1. HfFePtAl (F-43m), Ga on the Al site, 1 in every 8 substituted: HSE06 (remark: doubtful: the cell isn't fully relaxed) mean density of states in a window of roughly ±0.4 eV centred on E<sub>F</sub> 0.295 states/eV per atom, spin polarization near E<sub>F</sub> 33.25 %, cell spin magnetic moment 16 μB, largest on-site spin moment 2.766 μB
2. LiO2Cl (P42/ncm), sheet, 3 layers: MVS electron band mass 0.86 m_e
3. RbMgMnCl<sub>6</sub> (100) (C2), 6.5 Å thick: PBEsol surface energy 0.13 J m-2
4. ScHfCu (110) (I4mm), 4.4 Å thick: r2SCAN surface energy 1.46 J m-2
5. wurtz-stannite MgCu<sub>2</sub>SiS<sub>4</sub>, Na on the Mg site, 1 in every 4 substituted: r2SCAN cell parameter a 7.619 Å, b-axis length 6.403 Å, unit cell dimension c 6.191 Å, avg. dopant–NN distance (4 neighbors) 2.634 Å, change in cell volume per atom 1.322 %
6. IrPtSn<sub>4</sub> (P4/mmm): HSE06 mean density of states in a window of roughly ±0.2 eV centred on E<sub>F</sub> 0.207 states/eV per atom
7. CaLa<sub>2</sub>O<sub>2</sub> (I4/mmm): LDA mean density of states in a window of roughly ±0.2 eV centred on E<sub>F</sub> 1.091 states/eV per atom, G<sub>Hill</sub> 17.79 GPa, isotropic Young's modulus in the Voigt–Reuss–Hill (VRH) scheme 44.98 GPa, elastic stiffness coefficient c<sub>11</sub> 85.08 GPa, elastic stiffness coefficient c<sub>12</sub> 14.36 GPa, elastic stiffness coefficient c<sub>13</sub> 20.10 GPa
8. TiMn<sub>3</sub>Co<sub>4</sub> (Im-3m): RPA@PBEsol (remark: doubtful: it includes the strain energy of another functional's geometry) E<sub>form</sub> -0.21 eV atom⁻¹
9. Fr<sub>2</sub>ScAgCl<sub>6</sub> (I4/mmm), S on the Cl site, 1 in every 18 substituted: HSE06 (remark: doubtful: it includes the strain energy of another functional's geometry) substitutional energy 3.01 eV
10. K2CO3 (P21/c): HLE17 calculated largest spacing between adjacent energy levels near the Fermi level 5.878 eV, calculated energy separation between the highest filled and lowest empty states 5.878 eV
11. SrCaNF (R3m): HSE06 calculated direct band gap 2.921 eV
12. Y<sub>6</sub>FeSb<sub>2</sub> (P-62m): PBEsol cell parameter a 8.118 Å, unit cell dimension c 4.086 Å; vs experiment: a = 8.158, c = 4.193 Å (diffraction)
13. Zr<sub>4</sub>AuGa (P4/mcc), neutral Zr vacancy, 24-atom supercell, elemental reference states: PET-OMat-S (machine-learned potential) formation enthalpy 2.50 eV
14. Ba<sub>3</sub>La<sub>4</sub>O<sub>9</sub> (R3), S on the O site (site 3 of 3), 1 in every 18 substituted: r2SCAN substitutional energy 1.63 eV
15. MgIn<sub>6</sub>Sn<sub>2</sub> (10-10) (P-3m1), 9.0 Å thick: HSE06 calculated E<sub>gap</sub> 0.00 eV
16. HfSnS<sub>4</sub> (C2/c), 2D sheet, 1 layer thick: r2SCAN+D3(BJ) harmonic average of the effective mass of holes over crystal directions 0.469 m_e
17. Ta<sub>5</sub>Cu (110) (C2/m), 12.8 Å thick: HSE12s mean density of states in a window of roughly ±0.2 eV centred on E<sub>F</sub> 0.770 states/eV per atom
18. Ba<sub>3</sub>Ag<sub>2</sub>Sn<sub>2</sub> (010) (C2/m), 4.9 Å thick: HSE06 calculated E<sub>gap</sub> 0.00 eV
19. Hf<sub>2</sub>N<sub>2</sub>Se (010) (Immm), 12.3 Å thick: HSE06 calculated E<sub>gap</sub> 3.13 eV
20. 4Hb-tantalum(IV) sulfide, Nb on the Ta site (site 1 of 2), 1 in every 12 substituted: HSE06+D3(BJ) (remark: doubtful: it includes the strain energy of another functional's geometry) substitutional energy 0.10 eV
21. HfTi<sub>2</sub>C<sub>2</sub> (R-3m): PBEsol atomic volume 12.8 Å³/atom
22. Pb<sub>3</sub>TiSn<sub>2</sub>O<sub>9</sub> (P3m1), neutral Sn vacancy (site 1 of 2), 30-atom supercell, elemental reference states: HSE06 (remark: doubtful: it includes the strain energy of another functional's geometry) formation enthalpy 10.63 eV
23. La<sub>2</sub>Pd<sub>2</sub>O<sub>5</sub> (P4<sub>2</sub>/m), In on the Pd site, 1 in every 8 substituted: PBEsol (remark: doubtful: the moment doesn't fit the electron count, so bands are partly filled on this k-mesh) cell spin magnetic moment 0.701 μB, largest on-site spin moment 0.200 μB
24. Ca2Rh4Sn3Sb (C222), Bi substituting for Sn (4-fold site), 1 in 9: HSE06 mean density of states in a window of roughly ±0.4 eV centred on E<sub>F</sub> 0.381 states/eV per atom